Pt₅CdP (space group P4/mmm, #123) | r2SCAN meta-GGA | V/N: 15.7 Å³/atom
tetragonal BaWO₄ | PET-OMAD-S (machine-learned potential) | V/N: 16.5 Å³/atom
Be₅Cu (space group F4̄3m, #216) | OFR2 | V/N: 8.5 Å³/atom
SnSi₂Ge₃ (space group I4̄m2, #119), +2% [001] uniaxial strain | GFN1-xTB (tight binding) | V/N: 24.7 Å³/atom
SiC (space group Imm2, #44) | GFN1-xTB (tight binding) | V/N: 11.6 Å³/atom; vs measured: SiC (R3m): volume = 10.34 Å³/atom (diffraction)
MgGeO₃ ilmenite, +1% [0001] uniaxial strain | rigid-ion Morse (force field) | V/N: 10.0 Å³/atom; vs measured: unstrained MgGeO3 (R-3): volume = 9.67 Å³/atom (diffraction)
2H-MoTe₂ (space group P6₃/mmc, #194) | rVV10 | V/N: 26.6 Å³/atom; vs measured: volume = 24.96 Å³/atom (diffraction)
YZr₃ (space group P6₃/mmc, #194) | r²SCAN+SOC | V/N: 25.4 Å³/atom
Sr₂O₅I (space group C2, #5) | r2SCAN meta-GGA | V/N: 18.3 Å³/atom
CuGe4S2Se3 (space group R3m) | HSE06 hybrid DFT | V/N: 22.0 Å³/atom
Ca₃MgAg₂ (space group P4/mmm, #123) | AM05 | V/N: 26.0 Å³/atom
NbNi₂Si₃ (space group P4̄m2, #115) | HSE06 hybrid DFT | V/N: 14.0 Å³/atom
LuScV₂O₈ (space group I4̄m2, #119) | HSE06 hybrid DFT | V/N: 12.2 Å³/atom
Ba₃Y (space group P4/mmm, #123) | WC (remark: doubtful: it relaxed to a cell whose proportions differ from the given one's by over 8%) | V/N: 45.1 Å³/atom
TiNbV₄ (space group F4̄3m, #216) | DFT (PBEsol) | V/N: 14.5 Å³/atom
HgTe (space group F-43m), +3% uniaxial strain along [111] | PET-OMat-S (machine-learned potential) | V/N: 37.6 Å³/atom; vs measured: unstrained HgTe (F-43m): volume = 33.70 Å³/atom (diffraction)
Bi₂Te₅ (space group C2/m, #12) | DFT-LDA | V/N: 34.9 Å³/atom
Ba₂ZrTiN₄ (space group P4mm, #99) | SevenNet-l3i5 (machine-learned potential) | V/N: 17.5 Å³/atom
Pb₂GeSi₉ (space group P3m1, #156) | DFT (PBEsol) | V/N: 22.8 Å³/atom
CaAgZn2 (space group R-3m) | r²SCAN+SOC | V/N: 21.3 Å³/atom
Ni₂PdS₄ (space group Cmmm, #65), under 3 GPa pressure | HSE06 hybrid DFT | V/N: 15.0 Å³/atom
AgIn2AsS2 (space group I-4m2), at 2 GPa | SevenNet-0 (machine-learned potential) | V/N: 25.9 Å³/atom
Mo₃WN₂ (space group Pmm2, #25), +2% [001] uniaxial strain | r²SCAN+SOC | V/N: 12.1 Å³/atom
CrB-type ZrSi, +3% equibiaxial strain in (010) | HSE06 hybrid DFT | V/N: 18.3 Å³/atom; vs measured: unstrained ZrSi (Cmcm): volume = 17.49 Å³/atom (diffraction)
linzhiite (FeSi₂), +1% [001] uniaxial strain | HSEsol | V/N: 11.9 Å³/atom; vs measured: unstrained FeSi2 (P4/mmm): volume = 12.88 Å³/atom (diffraction)
TaV3P2 (space group I4mm) | DFT (PBEsol) | V/N: 13.1 Å³/atom
KCl (space group Cmcm, #63) | DFT (PBEsol) | V/N: 37.6 Å³/atom; vs measured: KCl (Fm-3m): volume = 31.08 Å³/atom (298 K, diffraction)
CsClF₆ (space group R3̄m, #166) | r2SCAN meta-GGA (remark: doubtful: two programs disagree under PBEsol) | V/N: 17.9 Å³/atom
In₂Ga₃P₄Sb (space group R3m, #160), -1.6% equibiaxial strain in (0001) | DFT (PBEsol) | V/N: 23.3 Å³/atom
TaTiMo₂P₄ (space group Amm2, #38) | HSE06 hybrid DFT | V/N: 14.7 Å³/atom
VMo (space group Pm3̄m, #221) | DFT-LDA | V/N: 13.7 Å³/atom
In₃GaS₃Se₃ (space group R3, #146), -2% equibiaxial strain in (0001) | DFT-LDA | V/N: 21.8 Å³/atom